DFT results

We ran RPBE on rock salt barium selenide (Fm-3m) and found that its polycrystalline shear modulus G is 19.6 GPa, its E (polycrystalline average) is 48.8 GPa, its Poisson coefficient ν in the isotropic approximation is 0.245, its elastic tensor component C11 is 67.9 GPa, its elastic tensor component C12 is 13.8 GPa and its elastic tensor component C13 is 13.8 GPa.
We ran B3LYP on cubic tricobalt tetroxide (Fd-3m) and found that its elastic tensor component C33 is 314 GPa, its elastic tensor component C44 is 121 GPa and its elastic tensor component C66 is 121 GPa.
We ran PBE0 on tetragonal TlAgTe2 (I-4m2) and found that its calculated energy band gap is 0.00 eV. In experiments on TlAgTe2 (phase not stated), the band gap is 0.6 eV.
We ran OFR2 on cubic thulium(III) sulfide (Ia-3) and found that its average volume per atom is 23.8 Å3/atom. Experiment gives it a volume of 24.35 Å³/atom (diffraction).
We ran BEEF-vdW, Reuss's bound, as under hydrostatic pressure on brucite magnesium hydroxide (P-3m1) and found that its bulk modulus B_0 is 19 GPa. In the lab, it shows a bulk modulus of 39.6 GPa (brucite (CdI2-type, trigonal), 300 K, synchrotron powder X-ray diffraction under pressure).
When diamond (carbon) is calculated with optB86b-vdW, the calculated direct band gap is 5.62 eV. In the lab, it shows a smallest direct gap of 7.4 eV (diamond, single crystal, 300 K, type IIa, optical).
We ran DFT-PBE on rock salt rubidium iodide (Fm-3m) and found that its P-wave velocity is 2.17 km s⁻¹, its transverse sound velocity v_t is 1.20 km s⁻¹ and its θ_Debye is 103 K. Experiment gives RbI (Fm-3m) a longitudinal speed of sound of 2.245 km/s (298 K), a transverse speed of sound of 1.2 km/s (at 298 K) and a Debye temperature of 115 K (measured at about half the Debye temperature).
When orthorhombic holmium orthoferrite (Pnma) is calculated with r²SCAN0 (remark: in its own antiferromagnetic order; 4f moments left out), the net magnetization is 0.00 μ_B/atom. Measurements on HoFeO3 (Pnma) find a saturation moment per atom of 0.0082 μB (orthoferrite, in a saturating field, weak ferromagnetic moment of canted antiferromagnet).
We ran BEEF-vdW on orthorhombic Th2Se5 (Pbcn) and found that its formation energy is -1.54 eV atom⁻¹.
We ran BLYP on orthorhombic Ba2GdInSe5 (Cmc2_1) and found that its average volume per atom is 33.3 Å3/atom. Experiment gives it a volume of 29.57 Å³/atom (153 K, diffraction).
When monoclinic AlVTe2O8 (P2_1/c) is calculated with r²SCAN0, the calculated direct band gap is 5.18 eV. In the lab, it shows a band gap of 2.9 eV (UV-vis diffuse reflectance).
We ran r²SCANh on spinel ZnCr2Se4 and found that its calculated direct band gap is 1.42 eV. In the lab, it shows an optical gap of 1.28 eV (at room temperature, by optical measurement, on a single crystal).
When orthorhombic strontium tetraborate (Pmn2_1) is calculated with DFT-PBEsol, the calculated direct band gap is 7.58 eV.
When hexagonal Hg3AsS4Cl (P6_3mc) (on the r2SCAN structure) is calculated with G0W0@r²SCAN, the calculated direct band gap is 3.04 eV.
When wurtzite magnesium telluride is calculated with DFT-r2SCAN, the formation energy is -1.06 eV atom⁻¹. Experiment gives it a formation enthalpy of -208 kJ/mol, or -1.08 eV/atom (powder, tabulated experimental enthalpy).
We ran MS2 on magnesium aluminate spinel (Fd-3m) (remark: without LO-TO splitting) and found that its highest phonon wavenumber at q = 0 (without LO–TO splitting) is 766 cm-1. As measured, it has a highest zone-centre phonon of 782 cm⁻¹ (cubic spinel, single crystal, Raman spectroscopy).
We ran B3LYP on TbB4 (P4/mbm) and found that its bulk modulus B_0 is 180 GPa. In experiments on TbB4 (P4/mbm), the bulk modulus is 176.1 GPa (powder, 295 K, diamond-cell XRD to 10 GPa).
We ran r²SCAN+rVV10 on cubic chromium nitride and found that its polycrystalline shear modulus G is 196 GPa, its E (polycrystalline average) is 475 GPa, its Poisson coefficient ν in the isotropic approximation is 0.211, its elastic tensor component C11 is 627 GPa, its elastic tensor component C12 is 97.1 GPa and its elastic tensor component C13 is 97.1 GPa. Experiment gives it a Young's modulus of 400 GPa (B1-NaCl). Experiment gives CrN (Fm-3m) a Poisson's ratio of 0.22 (film) and a C11 of 540 GPa (film, X-ray diffraction strain analysis of a polycrystalline coating).
We ran PBEsol with ACBN0's U's on chalcopyrite copper aluminum diselenide (on the r2SCAN structure) and found that its calculated energy band gap is 1.93 eV. In the lab, it shows a band gap of 2.74 eV (single crystal, 77 K, photoreflectance A exciton).
We ran PBE+U on orthorhombic thulium orthoferrite (Pnma) and found that its ε_∞ is 6.22.
When hauerite (MnS2) (Pa-3) is calculated with BEEF-vdW (remark: in its own antiferromagnetic order), the net magnetization is 0.00 μ_B/atom.
When Ti3SiC2 (P63/mmc) is calculated with SCAN, the formation energy is -0.93 eV atom⁻¹.
We ran RPBE on spinel Sn3N4 (Fd-3m) and found that its elastic tensor component C33 is 227 GPa, its elastic tensor component C44 is 120 GPa and its elastic tensor component C66 is 120 GPa.
We ran vdW-DF3-opt2 on trigonal SrBi2O6 (P-31m) and found that its lattice constant a is 5.617 Å and its length of lattice vector c is 5.315 Å. As measured, it has a = 5.541, c = 5.34 Å (diffraction).
We ran MS2 on honeycomb lithium iridate and found that its formation energy is -1.41 eV atom⁻¹.
When AgSbO3 (Fd-3m) is calculated with r²SCAN, corrected for spin-orbit coupling, the calculated energy band gap is 0.82 eV. When AgSbO3 (Fd-3m) is measured, the band gap is 2.3 eV (powder, spectroscopic ellipsometry).
When NaFeO2 (Pna21) is calculated with DFT (LDA), the average volume per atom is 12.6 Å3/atom. In the lab, it shows a volume of 13.60 Å³/atom (diffraction).
We ran rVV10 on orthorhombic potassium triniobate (Cmcm) and found that its lattice constant a is 3.833 Å, its b lattice parameter is 21.304 Å and its length of lattice vector c is 9.018 Å. In experiments on it, a = 3.799, b = 21.16, c = 8.903 Å (diffraction, on the paper's own axes).
We ran OFR2 on defect chalcopyrite zinc gallium selenide and found that its lattice constant a is 5.512 Å and its length of lattice vector c is 10.861 Å. Measurements on it find a = 5.49, c = 10.9 Å.
When cubic YIG (Ia-3d) is calculated with DFT-PBEsol, the net magnetization is 0.25 μ_B/atom. Measurements on it find a saturation moment per atom of 0.25 μB (garnet, 0 K).
We ran DFT-PBE on α-boron suboxide and found that its average volume per atom is 7.4 Å3/atom. As measured, it has a volume of 7.37 Å³/atom (diffraction).
We ran MACE-MPA-0 (a learned potential that was trained on PBE), at its own relaxed structure and not DFT's on rhombohedral rhenium trichloride (R-3m) and found that its average volume per atom is 29.6 Å3/atom. In experiments on it, the volume is 26.13 Å³/atom (diffraction).